{"compound": "beta-FeB", "space_group": "Pnma", "system": "+1% biaxial strain in the (001) plane", "method": "DFT (PBE)", "lattice parameter along the a axis [Å]": 5.467, "b [Å]": 2.975, "cell length c [Å]": 3.965, "crystallographic density Dx [g/cm3]": 6.865, "mean NN distance [Å]": 1.965, "minimum first-shell coordination distance d_min of B [Å]": 1.800, "experiment": "FeB (Pnma): a = 5.493 Å (polycrystal, XRD, on the paper's own axes); unstrained FeB (Pnma): density 6.75 g/cm³"}